Simulation summary

Calculations on an Er₃Si₅/ZnTe(001) stack with r²SCAN yield an areal energy density of the interface of 0.188 J/m2.

With HSE06+SOC, we obtain for the interface of Al₀.₂₅Ga₀.₇₅As₀.₉₃₇₅Sb₀.₀₆₂₅ with Ge, coherently strained to (110)-oriented GaAs (remark: this method failed a lab check: barrier for electrons) an E_c(Ge) - E_c(Al₀.₂₅Ga₀.₇₅As₀.₉₃₇₅Sb₀.₀₆₂₅) of -0.158 eV.

With r²SCAN+rVV10, we obtain for copper(I) azide (CuN₃) [I4₁/amd] an enthalpy of formation of 0.56 eV atom⁻¹. Experiment gives it a formation enthalpy of 281 kJ/mol.

With r²SCAN, we obtain for bismuth scandate (BiScO₃) [C2/c] a calculated smallest valence-to-conduction band separation at the same k-point of 3.38 eV.

Calculations on the interface between Hf₃Co and amorphous Al₂O₃ with r²SCAN (remark: a learned potential made the glass; this method failed a lab check: effective work function on HfO₂) yield a WF_eff of 3.59 eV.

Calculations on R-3m RbHoO2(0001) on P63/mmc InGaO3(0001), fit 2 with r²SCAN+rVV10 with HSE06 band edges (remark: 4f levels left out) yield an E_v(RbHoO₂) - E_v(InGaO₃) of 3.04 eV and an E_c(RbHoO₂) - E_c(InGaO₃) of 4.81 eV.

Calculations on Ag(100) on SrBi₂O₄(100) with r²SCAN+rVV10 (remark: this method failed a lab check: work of separation) yield a separation work of 0.548 J/m2.

Calculations on the AlN(101̄0)/K₂PtS₂(011) heterojunction with r²SCAN+rVV10 with HSE06 band edges yield an E_v(AlN) - E_v(K₂PtS₂) of -1.17 eV and an E_c(AlN) - E_c(K₂PtS₂) of 2.07 eV.

With r²SCAN+rVV10, we obtain for P4/mmm CoPt(101) on C2/c Y2SiO5(11-1) (remark: this method failed a lab check: work of separation) a separation work of 1.23 J/m2.

With r²SCAN+rVV10 with HSE06 band edges, we obtain for Pnma ThSe2(001) on Cmcm AgCuS(001) an E_v(ThSe₂) - E_v(AgCuS) of -0.321 eV and an E_c(ThSe₂) - E_c(AgCuS) of -0.400 eV.

Calculations on a vertical YOI/WTeS heterostructure of monolayers with r²SCAN+rVV10 yield an interfacial binding energy (E_b) of 13.6 meV/Å², a vdW gap width of 3.65 Å and an interface dipole barrier of -0.105 eV.

Calculations on As₂Te₃(100) on SnSe₂(0001) with r²SCAN+rVV10 yield a separation work of 0.219 J/m2, a closest atomic contact across the interface of 3.45 Å and a potential step due to the interface dipole of -0.977 eV.

With r²SCAN+rVV10, we obtain for P63/mmc BaAgSb(11-20) on P-3m1 CaMg2Sb2(0001) a separation work of 0.889 J/m2, a closest atomic contact across the interface of 2.79 Å and a potential step due to the interface dipole of -0.000550 eV.

Calculations on ZrRh₃(110) on KPrO₂(101̄4) with r²SCAN+rVV10 yield a closest atomic contact across the interface of 2.07 Å and a potential step due to the interface dipole of 2.77 eV.

Calculations on Ni₃Si(110) on MnSb(101̄0), coincidence cell 2 with r²SCAN+rVV10 yield a separation work of 2.88 J/m2, a closest atomic contact across the interface of 2.40 Å and a ΔΦ (Ni₃Si relative to MnSb) of -0.461 eV.

With r²SCAN+rVV10, we obtain for I41/a BaMoO4(001) on Ibam SiS2(010) a separation work of 0.336 J/m2, a closest atomic contact across the interface of 3.10 Å and a potential step due to the interface dipole of 0.193 eV.